First-principles data

| compound | symmetry | case | measured | functional | remark | result |
|---|---|---|---|---|---|---|
| YPS | Pnma | Ti substituting for Y (site 2 of 2), 1 in 16 | - | r²SCAN | - | lattice constant a 5.341 Å; lattice constant b 5.279 Å; lattice constant c 16.66 Å; mean distance from the doped site to its 9 nearest neighbours 2.813 Å; change in volume per atom -2.228 % |
| orthorhombic In1 La1 O3 | Imma | - | In1 La1 O3 (Pnma): volume 13.97 Å³/atom (295 K, diffraction) | r²SCAN | - | volume 14.2 Å³ per atom |
| monoclinic Ca6 Ga1 Zn5 | C2/m | aluminum at the zinc position (Al_Zn) (site 2 of 3), 1-in-15 replacement | - | r²SCAN | - | substitution energy -0.05 eV |
| wurtzite-derived ZnSiN₂ | - | niobium at the silicon position (Nb_Si), 1-in-8 replacement | - | SevenNet-0 (machine-learned potential) | - | substitution energy 2.09 eV |
| Pd3SbO8 | R-3m | - | - | HISS | - | density of states within about 0.4 eV of the Fermi level 0.273 states/eV per atom |
| monoclinic Cd4 Se1 Te4 Zn1 | Cm | neutral tellurium vacancy (V_Te) (site 1 of 4), 30-atom supercell, elemental reference states | - | HSE | doubtful: it includes the strain energy of another functional's geometry | formation energy 2.64 eV |
| monoclinic Pb7 S2 Se2 Te3 | C2/m | neutral lead vacancy (V_Pb) (site 4 of 4), 42-atom simulation cell | - | LDA | - | calculated widest gap near the Fermi level 0.819 eV; calculated gap between filled and empty levels 0.000 eV |
| tetragonal In1 Ru2 Y3 | P4/mmm | lead at the indium position (Pb_In), 1-in-4 replacement | - | HSE | - | substitution energy 0.02 eV |
| Ti4CoCu3 | I4mm | (100) surface, 8.6 Å film | - | r²SCAN | - | calculated band gap 0.00 eV |
| Ag1 Ni1 O2 | - | film, in (100) orientation,, around 10 Å in thickness, indices relative to the ordered structure's axes, outermost O exchanged for Se | - | HISS | doubtful: the k-mesh, or the interpolation on it, may be too coarse | largest spin moment on one atom 1.386 μB |
| orthorhombic Ga1 Mg14 Sn1 | Amm2 | neutral interstitial magnesium (Mgᵢ), 32-atom supercell, elemental reference states | - | PET-MAD-S 1.6 (machine-learned potential) | - | formation energy 1.15 eV |
| monoclinic Hf5 S6 Se2 Te2 | Cm | lutetium at the hafnium position (Lu_Hf) (next to 4 S, 1 Se and 1 Te), 1-in-10 replacement | - | vdW-DF2 | doubtful | substitution energy -0.63 eV |